At the GGA-PBEsol level, Ag₂CdSiSTe₃ in Cm, No. 8 shows a mean electron effective mass of 0.08 electron masses.
According to r²SCAN, CaMgPd₂Si₂ in P3̄m1, No. 164 has a formation energy of -0.69 eV per atom.
Experimentally, unstrained MgH2 (P42/mnm) has a volume of 10.27 Å³/atom (diffraction). At the TM level, gamma-MgH2 in Pbcn (-0.8% uniaxial strain along [010]) shows a volume of 9.5 Å³ per atom.
According to WC, BaCdNH in P6₃mc, No. 186 has an onset of strong absorption (10 per μm) of 2.382 eV, a reflectance at 589 nm of 28.53 %, a refractive index at 589 nm of 3.266, an extinction coefficient at 589 nm of 0.282, a refractive index at 193 nm of 1.636 and an extinction coefficient at 193 nm of 1.361.